Task: estimate the WC result for Na2Mn3TaO8 [R-3m] (remark: not the ground state; doubtful: it includes the strain energy of another functional's geometry).
Answer: formation enthalpy -2.04 eV atom⁻¹

Q: What does PBEsol+D3 give for CaCO3 [Pnma] (remark: doubtful: it includes the strain energy of another functional's geometry)?
A: The formation enthalpy is -2.38 eV atom⁻¹.
As measured, it has a formation enthalpy of -1207.1 kJ/mol (aragonite).

Q: What does r2SCAN give for InAl5As6 [P31m]?
A: The formation enthalpy is -0.58 eV atom⁻¹.

Task: estimate the SCAN result for monoclinic HfO2 (remark: doubtful: it includes the strain energy of another functional's geometry).
Answer: formation enthalpy -3.92 eV atom⁻¹
Experimentally, it has a formation enthalpy of -1145 kJ/mol (298 K, Barin thermochemical tables).

Q: What does rev-vdW-DF2 give for Sn6C5Ge [P3m1]?
A: The formation enthalpy is 0.76 eV atom⁻¹.

Task: estimate the PBE+U result for LaVBiO6 [P-31c].
Answer: formation enthalpy -2.46 eV atom⁻¹

Q: What does SevenNet-l3i5+D3(BJ) (machine-learned potential) give for Sc4InN5 [R-3m]?
A: The formation enthalpy is -1.66 eV atom⁻¹.

Q: What does PBE give for NaRbGeF6 [P3m1]?
A: The formation enthalpy is -2.72 eV atom⁻¹.

Q: What does PBE give for Hg2As3I [C2/c]?
A: The formation enthalpy is -0.11 eV atom⁻¹.

Q: What does LDA give for ZnSn2MgO4 [P4mm] (remark: doubtful: it includes the strain energy of another functional's geometry)?
A: The formation enthalpy is -1.52 eV atom⁻¹.

Q: What does PBE give for Pb3Ni2Cr [I41/amd]?
A: The formation enthalpy is 0.25 eV atom⁻¹.

Task: estimate the SevenNet-0 (machine-learned potential) result for Nb2MgSe6 [P42/mnm].
Answer: formation enthalpy -0.67 eV atom⁻¹

Q: What does PBEsol give for ReMoS2Se2 [P3m1] (remark: doubtful: it includes the strain energy of another functional's geometry)?
A: The formation enthalpy is -0.55 eV atom⁻¹.

Q: What does rSCAN give for Zr2CaBaO6 [Fm-3m] (remark: doubtful: it includes the strain energy of another functional's geometry)?
A: The formation enthalpy is -3.55 eV atom⁻¹.

Task: estimate the PBE result for Co4GeSi3 [R3].
Answer: formation enthalpy -0.38 eV atom⁻¹

Task: estimate the LAK result for AlGa5AsSb5 [Cm] (remark: doubtful: it includes the strain energy of another functional's geometry).
Answer: formation enthalpy -0.28 eV atom⁻¹